Formula & Space group & System & lab value & Functional & Remark & Highest-frequency Γ mode without LO–TO splitting [1/cm] \\
\hline
Ta₂W₃Ti₂ & R3̄m, rhombohedral & - & - & PET-MAD-S 1.6 (machine-learned potential) & without LO-TO splitting & 235 \\
SnGe₇ & P4̄m2, tetragonal & - & Ge0.875Sn0.125 (alloy, diamond cubic, biaxially strained, Fd-3m): highest zone-centre phonon 295 cm⁻¹ (film, 125 K, Raman spectroscopy) & HSE06 & without LO-TO splitting & 289 \\
SrGaAlTe₄ & P4/nbm, tetragonal & in the unit cell of BaGaAlTe₄ & - & r²SCAN & without LO-TO splitting & 319 \\
AlPd2 & I4/mmm & on the lattice of AlAu2 & - & PBEsol & without LO-TO splitting & 187 \\
NbTiMo2Si4 & Pm & - & - & PBEsol & without LO-TO splitting & 455 \\
zinc selenide & R3m, rhombohedral & - & ZnSe (zinc blende, F-43m): highest zone-centre phonon 205 cm⁻¹ (powder, 300 K, Raman scattering) & PET-OMat-S (machine-learned potential) & without LO-TO splitting & 225 \\
B1 gallium phosphide & - & - & GaP (F-43m): highest zone-centre phonon 364.8 cm⁻¹ (far-infrared ellipsometry) & SG4 & without LO-TO splitting & 176 \\
KRhSe2 & R3m & - & - & r²SCAN & without LO-TO splitting & 229 \\
CuPt-ordered InAlP₂ & - & - & - & GFN1-xTB (tight binding) & without LO-TO splitting & 373 \\
YbPd₂Si₂ & I4/mmm, tetragonal & - & - & MACE-MPA-0 (machine-learned potential) & without LO-TO splitting & 365 \\
Ba₃SrN₄Br₂ & P1, triclinic & - & - & PET-OMat-S (machine-learned potential) & without LO-TO splitting & 1267 \\
Ti₂CuNi₃Al₂ & P4̄m2, tetragonal & - & - & MACE-MPA-0 (machine-learned potential) & without LO-TO splitting & 299 \\
AsSeCl & P3m1 & at 1 GPa & - & rVV10 & without LO-TO splitting & 265 \\
CsBiTe₂ & R3̄m, rhombohedral & - & - & r²SCAN & without LO-TO splitting & 126 \\
In5P2As2Sb & Cm & +1.6% uniaxial strain along [100] & - & PET-OMAD-S (machine-learned potential) & without LO-TO splitting & 306 \\
LiGaSSe & R3m, rhombohedral & - & - & r2SCAN+D3(BJ) & without LO-TO splitting & 452 \\
Nb₂Ta & C2/m, monoclinic & under uniaxial strain of +1.5% in the [100] direction & - & r²SCAN & without LO-TO splitting & 191 \\
Pb₃InO & Pm3̄m, cubic & - & - & SevenNet-0 (machine-learned potential) & without LO-TO splitting & 60 \\
CdSnPAs & R3m, rhombohedral & - & - & PBEsol & without LO-TO splitting & 316 \\
MgZnTe₂ & Pmc2₁, orthorhombic & +1.2% equibiaxial strain in (100) & - & PBEsol & without LO-TO splitting & 254 \\
Mo₂SSe₂Te & Pm, monoclinic & - & - & HSE06+D3 & without LO-TO splitting & 421 \\
SrPtAuIn & R3m, rhombohedral & - & - & SevenNet-l3i5 (machine-learned potential) & without LO-TO splitting & 153 \\
ZnGaPO & Pca21 & - & - & HSE06 & without LO-TO splitting & 503 \\
MgZn₃Se₂Te₂ & P3m1, trigonal & 8 GPa & - & r²SCAN & without LO-TO splitting & 364 \\
pyrite-type ruthenium disulfide & Pa3̄, cubic & 9 GPa & - & PET-OMAD-S (machine-learned potential) & without LO-TO splitting & 452 \\
ottemannite (tin sesquisulfide) & - & under uniaxial strain of +1% in the [010] direction & - & HSE06 & without LO-TO splitting & 326 \\
Mg₂RuGa₃ & R3̄m, rhombohedral & -3% equibiaxial strain in (0001) & - & HSE06 & without LO-TO splitting & 343 \\
AgSeO4 & P-1 & - & - & PBEsol & without LO-TO splitting & 812 \\
Cd₃Pt₄Cu & I4/mmm, tetragonal & - & - & PBEsol & without LO-TO splitting & 199 \\
W2Mo2Si7Ge & I4mm & at 1.5 GPa & - & PBEsol & without LO-TO splitting & 436 \\
SrCu₂Al₃ & P6/mmm, hexagonal & - & - & SevenNet-l3i5 (machine-learned potential) & without LO-TO splitting & 334 \\
Ga₄PAsSb₂ & R3m, rhombohedral & 6 GPa & - & r²SCAN & without LO-TO splitting & 384 \\